Simulation summary

compound, space group, system, theory, theoretical min. direct gap [eV], expt.
WMoS2Te2, -, atomically thin sheet, HSE06@PBE, 1.695, -
2H-SnS2, P-3m1, -2.4% uniaxial strain along [1-100], LDA, 1.676, "unstrained SnS2 (CdI2 type, P-3m1): smallest direct gap 2.88 eV (single crystal, forbidden direct transitions, optical absorption)"
HgBe2S2Se, "Imm2, no. 44", -, PW91, 1.245, -
Li2AgSb, "Cmcm, no. 63", -, PBE, 0.206, -
SrTiO3, "P4mm, no. 99", -, PBEsol, 2.273, "SrTiO3 (cubic perovskite): smallest direct gap 3.75 eV (298 K, Gamma-Gamma)"
erniggliite (Tl2As2SnS6), -, -, PBEsol, 1.072, "band gap 1.68 eV (powder, diffuse reflectance)"
LaYTa2S8, "Cm, no. 8", -, HSE06+D3(BJ), 1.308, -
W2SSe3, "C2/m, no. 12", shear strain of +3% between the [010] and [100] directions, GFN1-xTB (tight binding), 1.677, -
InAl2GaPAs3, Pm, +1% biaxial strain in the (001) plane, HSE06@PBE, 1.790, -
B3SbP2, Cc, -, PBE0@PBE, 2.632, -
Hf2ZrSiO8, "I-4m2, no. 119", ε_biax = -1.5% in the (001) plane, PBEsol, 4.127, -
MoSeTe, P-6m2, -, HSE06, 1.056, -